Calculated properties

formula  space group  system  functional  remark  result  expt.
CaRuZn2  #123  -  PET-OMAD-S (machine-learned potential)  -  arithmetic mean of the Voigt and Reuss shear moduli 48.25 GPa; E_VRH 122.8 GPa; single-crystal elastic constant C11 135.6 GPa; single-crystal elastic constant C12 89.67 GPa; single-crystal elastic constant C13 61.32 GPa; single-crystal elastic constant C33 122.5 GPa  -
BaO8Se2Sr  #164  -  LDA  doubtful: it includes the strain energy of another functional's geometry  formation energy -1.89 eV/atom  -
Ti2NbSn  Fm-3m  -  r²SCAN  -  volume per atom 17.8 Å3/atom  -
Al2GaInSb4  #156  -  HISS  -  theoretical energy band gap 0.83 eV  -
B2 RuTi  #221  -  r²SCAN  -  formation energy -0.85 eV/atom  formation enthalpy = -154 kJ/mol, or -0.7981 eV/atom (calorimetry)
AgFeNi5Pt  #123  -  r²SCAN  -  theoretical energy band gap 0.00 eV  -
Hf2SSe3  C2/m  -  r2SCAN+D3(BJ)  without LO-TO splitting  highest-frequency Γ mode without LO–TO splitting 298 cm^-1  -
Hg2P4SiSn  #82  -  PBEsol  -  theoretical energy band gap 0.44 eV  -
Ti2NbCo6Ga3  Immm  -  MACE-MPA-0 (machine-learned potential)  -  volume per atom 12.6 Å3/atom  -
CdTe5Zn4  #44  -  r²SCAN  without LO-TO splitting  highest-frequency Γ mode without LO–TO splitting 185 cm^-1  -
MgWS4  C2/c  -  r2SCAN+rVV10  -  volume per atom 21.8 Å3/atom  -
CSi7Sn8  #160  -  r²SCAN  -  formation energy 0.32 eV/atom  -
Ag5Sn  #5  biaxially strained by -2% in the (100) plane  PBEsol  doubtful  strain-induced change in total energy 5.543 meV per atom  -
Br4Rb2Te  #139  constrained to the Rb2SeBr4 lattice  DD-PBE0  -  theoretical direct band gap 4.045 eV  -
HfSnO4  I41/a  -  LC-ωPBE  doubtful: the cell and its end members may not have kept one structure  enthalpy of mixing ΔH_mix from the P42/nmc end members HfO2 and SnO2 -33.54 meV per atom  -
BiOSr3  #221  -  PBEsol  -  formation energy -1.55 eV/atom  -
AgCuMgSiSe4  I-4  -  PET-OMat-S (machine-learned potential)  -  lowest zone-centre optic mode frequency (negative when imaginary) 46.24 cm^-1  -
MgZr4Ag  P4/mmm  on the lattice of MgZr4Cu  LDA (VWN)  -  DOS within ~0.2 eV of E_F 0.987 states/eV per atom  -
AuSnZr6  #200  -  PBEsol  -  electron-phonon resistivity at 300 K 36.7 μΩ-cm  -
AlAs3Ga2  #119  biaxially strained by +1% in the (001) plane  GFN1-xTB (tight binding)  -  strain-induced change in total energy 1.133 meV per atom; average in-plane stress (σ_xx + σ_yy)/2 (tensile > 0) 0.766 GPa  -
FeIr4  #166  -  SevenNet-l3i5 (machine-learned potential)  -  formation energy 0.04 eV/atom  -
YInCu2O4  P-6m2  2 + 2 superlattice  PBEsol  -  harmonic average of the effective mass of holes over crystal directions 4.366 m_e; arithmetic mean of the Voigt and Reuss shear moduli 34.20 GPa; E_VRH 94.34 GPa; ν (Hill average) 0.379; longitudinal acoustic velocity (polycrystalline average) 5.548 km s⁻¹; speed of sound (shear waves, polycrystal) 2.446 km s⁻¹  -
BGa3NSb3  #38  -  r²SCAN  without LO-TO splitting  highest-frequency Γ mode without LO–TO splitting 620 cm^-1  -
CoIrMnSn  #47  -  MACE-MPA-0 (machine-learned potential)  -  formation energy -0.09 eV/atom  -
AgIn4LaMg  #123  -  WC  -  volume per atom 25.0 Å3/atom  -
CsI6LuRb2  #146  -  DD-RSH-CAM  -  theoretical energy band gap 6.50 eV  -
As2Ba2Mg2O  #194  -  r²SCAN  -  D_calc 4.645 g/cc; average nearest-neighbor distance ⟨d_NN⟩ 2.496 angstrom; lattice parameter a 4.545 angstrom; unit-cell edge length c 19.55 angstrom; As-site bond length averaged over the 3 nearest neighbours 2.723 angstrom  -
AuCdAlS3  Cm  -  HSE06  -  theoretical energy band gap 1.47 eV  -
AuBe2GaSe4  #121  -  PBEsol  without LO-TO splitting  highest-frequency Γ mode without LO–TO splitting 482 cm^-1  -
AgAlCuPt  #216  -  SCAN  -  DOS within ~0.2 eV of E_F 0.297 states/eV per atom; average Fermi velocity 11.20 10⁵ m/s  -
Br3ClCu2KTl  #1  -  PBEsol  -  effective mass of electrons 2.75 m_e  -
In4S2SeTe3  #1  -  PBEsol  doubtful  mean high-frequency relative permittivity 9.145; directionally averaged long-wavelength refractive index 3.024  -